DFT results

According to PET-OMat-S (machine-learned potential), CuInTe2 (I-42d) has an average volume per atom of 31 Å3/atom. As measured, it has a volume of 29.33 Å³/atom (diffraction).

According to DFT (LDA), V2Al (Cmcm) (9 GPa) has a DOS within ~0.2 eV of EF of 0.891 states/eV per atom.

At the DFT-r2SCAN level, VPd (P2/m) shows an average volume per atom of 14 Å3/atom.

According to PET-MAD-S 1.6 (machine-learned potential), Hf4AlPC2 (P-6m2) has an elastic modulus C44 of 136.7 GPa, a polycrystalline Poisson's ratio ν (Hill average) of 0.185, a longitudinal acoustic velocity (polycrystalline average) of 5.444 km s⁻¹, a transverse acoustic velocity vT in polycrystalline form of 3.385 km s⁻¹ and a Debye temperature derived from elastic moduli of 443.7 K.

At the r2SCAN+rVV10 level, SiSb2S4 (R-3m) shows an electron effective mass m* of 0.25 m_e.

At the DFT-PBEsol level, ZrTi2InB (P4/mmm) shows a formation energy of -0.4 eV per atom.

According to DFT-PBEsol, KLiSnS2 (C2/m) has an ε(0) of 11.

At the DFT-r2SCAN level, Na7BiO6 (R3) shows an electron effective mass m* of 0.42 m_e.

At the DFT-PBEsol level, SrAl2S4 (I422) shows an electron effective mass m* of 0.46 m_e.

At the DFT-r2SCAN level, Zn3Te2Se (Immm) shows a DOS within ~0.2 eV of EF of 0.313 states/eV per atom.

According to HISS, fluorite-type NiSi2 (+2.25% biaxial strain in (110), no Poisson relaxation) (remark: without LO-TO splitting) has an ω_max(Γ) of 331 1/cm.

At the DFT-PBEsol level, AcZn2VN4 (I-42m) shows a bulk modulus B of 145 GPa.